PET-OMat-S (machine-learned potential) predicts that Sb4N5 [No. 87] has a mean atomic volume of 15.3 A^3/atom. PET-OMAD-S (machine-learned potential) predicts that Pb3Cd4Sr4Te3 [No. 8] ((001) biaxial strain, ε = -1.5%) has a mean atomic volume of 31.3 A^3/atom. DFT (PBE) gives GeSi2 [I-4m2] a mean atomic volume of 21.4 A^3/atom. DFT (PBEsol) gives perovskite TaKO3 a mean atomic volume of 12.7 A^3/atom. In experiments on TaKO3 (Pm-3m), the volume is 12.69 Å³/atom (298 K, diffraction).